Calculated properties

We ran GGA-PBEsol on K2HfF4BrCl (Cm) (remark: without LO-TO splitting) and found that its highest zone-center phonon frequency is 568 cm⁻¹.
When MgLa2 (C2/c) is calculated with HISS+SOC, the density of states within about 0.2 eV of the Fermi level is 0.865 states/eV per atom.
We ran rev-vdW-DF2 on Hg4SnPb3S4 (P3m1) and found that its hole mass (harmonic mean over directions) is 0.650 m_e and its energy of mixing from HgSnS and HgPbS in the P3m1 structure is -2.593 meV/atom.
We ran r²SCAN+rVV10 on Nb2PtAl3 (P6_3/mmc) and found that its density of states within about 0.4 eV of the Fermi level is 0.389 states/eV per atom.
We ran GGA-PBEsol on LaTaO4 (Cmc21) (-3% biaxial strain in the (100) plane) and found that its energy relative to the unstrained cell is 16.84 meV/atom and its mean in-plane stress, positive in tension is -6.894 GPa.
We ran vdW-DF3-opt1 on Y2ScInN4 (P4/mmm) (-1.5% biaxial strain in the (001) plane) and found that its lowest optical phonon at the zone centre (negative if imaginary) is -210.0 cm⁻¹.
We ran r²SCAN+rVV10 on Sn4S3SeTe4 (P3m1) and found that its formation energy is -0.27 eV per atom.
When CaPdGa2Ge (I4mm) is calculated with MACE-MPA-0 (machine-learned potential), the elastic constant C44 is 25.08 GPa, the Poisson's ratio (Hill average) is 0.342, the longitudinal speed of sound in a polycrystal is 3.760 km/s, the transverse speed of sound in a polycrystal is 1.841 km/s and the elastic Debye temperature is 227.6 K.
We ran GGA-PBEsol on BaCu2GeS4 (P3121) (-0.8% biaxial strain in the (0001) plane) and found that its calculated smallest direct gap is 1.091 eV. When unstrained BaCu2GeS4 (P3121) is measured, the band gap is 2.47 eV (powder).
When Hf3ZrN4 (Pmmm) is calculated with MACE-MPA-0 (machine-learned potential), the formation energy is -1.80 eV per atom.
When Li2AcAlSe3S (Cm) is calculated with MACE-MPA-0 (machine-learned potential), the volume is 23.5 Å³ per atom.
When MgCd2STe2 (I-4m2) is calculated with HSE06@PBE, the calculated band gap is 1.92 eV.
When Cs2AuAs (Cmcm) (+1.5% biaxial strain in the (001) plane, other dimensions held) is calculated with GGA-PBEsol (remark: doubtful), the mean electronic relative permittivity is 7.451 and the long-wavelength refractive index (mean over directions) is 2.730.
We ran r2SCAN meta-GGA on MgRh2NiC (P4/mmm) and found that its density of states within about 0.2 eV of the Fermi level is 0.218 states/eV per atom.
We ran HISS on α-TiAu (+2.4% uniaxial strain along [001]) and found that its lowest optical phonon at the zone centre (negative if imaginary) is 105.8 cm⁻¹.
When BaCdIn3 (I4mm) is calculated with HSEsol, the calculated band gap is 0.00 eV.